Task: estimate the r2SCAN+D3(BJ) result for an ultrathin sheet of Al1 Cl3 (C2/m) (2 layers) (remark: doubtful).
Answer: average layer-to-layer distance 5.827 Å

Q: What does PBEsol give for Al8As7Sb (C2)?
A: The heat of formation is -0.39 eV/atom.

Task: estimate the PBE result for Al1 Ga1 Sc1 Si2 Ta1 (C2).
Answer: mean Al–neighbor distance (10 nearest neighbors) 2.826 Å

Q: What does PBE give for an Al_Zn center in hexagonal ZnSe (under +2% of biaxial strain in the (0001) plane, 8.33% Al)?
A: The unit-cell edge length a is 4.131 Å, the length of lattice vector c is 6.594 Å, the mean dopant–neighbour distance over the 4 closest atoms is 2.468 Å and the ΔV/V (per-atom volumes) is 0.525 %.

Q: What does PW91 give for Bi2 Sn3(0001) surface (P-3m1) (21.0 Å film)?
A: The work function Φ is 4.01 eV.

Task: estimate the PBE result for ordered Ta0.5Nb0.5N(11-20) surface (P-6m2) (8.9 Å film).
Answer: ⟨d_NN⟩ 2.158 Å, film thickness t from the outermost nuclear positions 7.221 Å and shortest interatomic distance 2.047 Å

Q: What does PBE give for Fe1 Mn1 Ni1 Pd1(100) surface (Ama2) (4.3 Å film)?
A: The average DOS within approximately ±0.2 eV of the Fermi level is 0.995 states/eV per atom, the spin polarization near the Fermi level is -61.84 % and the max. atomic spin moment m_s is 3.846 μB.

Task: estimate the HSE06 result for a sheet of In4TeS3 (remark: doubtful).
Answer: ionisation energy 6.07 eV

Task: estimate the PBEsol result for Cd substituting for Al in CuPt-ordered GaAlAs2 (R3m) (1 in 7).
Answer: calculated largest gap near E_F 0.633 eV and calculated electronic gap between occupied and empty levels 0.000 eV

Q: What does PBEsol give for C3 N1 Ti2 Zr2 (R3m)?
A: The average DOS within approximately ±0.4 eV of the Fermi level is 0.210 states/eV per atom.

Q: What does PBE+D3(BJ) give for an ultrathin sheet of S2 Si1 (P21/c) (2 layers)?
A: The cleavage energy is 0.26 J/m2.

Task: estimate the PBE result for a P_As center in As2 Ca1 Ni2 (I4/mmm) (1 in 10).
Answer: average DOS within approximately ±0.4 eV of the Fermi level 0.535 states/eV per atom

Q: What does HSE03 give for B2 P1 Sb1 (P3m1)?
A: The calculated band gap E_g is 0.81 eV.

Q: What does PBEsol give for a Sc_Hf center (site 1 of 2) in C5 Hf3 Nb2 (R-3m) (16.7% Sc)?
A: The average DOS within approximately ±0.4 eV of the Fermi level is 0.260 states/eV per atom.

Task: estimate the LDA result for C54 TiGe2(100) surface (6.2 Å film).
Answer: average DOS within approximately ±0.2 eV of the Fermi level 0.892 states/eV per atom

Q: What does PBE+D3(BJ) give for ordered GaTe0.5Se0.5 (P63mc)?
A: The unit-cell edge length a is 3.935 Å and the length of lattice vector c is 16.37 Å.

Task: estimate the PET-OMat-S+D3(BJ) (machine-learned potential) result for an ultrathin sheet of 3R-MoSe2 (R3m) (1 layer).
Answer: cleavage energy 0.53 J/m2

Q: What does PBEsol give for a sheet of Al2PbGeI2?
A: The calculated electronic gap between occupied and empty levels is 0.000 eV.

Task: estimate the PBE+D3(BJ) result for hcp Cu (P63/mmc).
Answer: average DOS within approximately ±0.2 eV of the Fermi level 0.320 states/eV per atom and average v_F 9.800 10⁵ m/s

Q: What does PBEsol give for a (311)-cut slab of Sr (about 8 Å thick, with Cs for the outermost Sr)?
A: The ⟨d_NN⟩ is 4.112 Å, the out-of-plane distance between the outermost atoms is 9.119 Å and the substituent–host NN distance in the slab is 4.640 Å.

Q: What does PBEsol+D3(BJ) give for In8 S1 Se5 Te2 (Pm) (remark: doubtful: the gap is so narrow that the bands may be inverted)?
A: The harmonic average of the effective mass of holes over crystal directions is 0.075 m₀.

Task: estimate the PBE0@PBE result for La1 O1 S1(110) surface (Cmce) (8.1 Å film).
Answer: calculated E_g (direct) 3.875 eV

Task: estimate the MACE-MPA-0 (machine-learned potential) result for Al1 O3 Sc1 (R3c).
Answer: mean atomic volume 10.0 Å^3/atom
When Al1 O3 Sc1 (Pnma) is measured, the volume is 9.30 Å³/atom (293 K, diffraction).

Q: What does LDA give for Cd1 Fe1 O2 (I4122) (remark: doubtful: it includes the strain energy of another functional's geometry)?
A: The heat of formation is -1.05 eV/atom.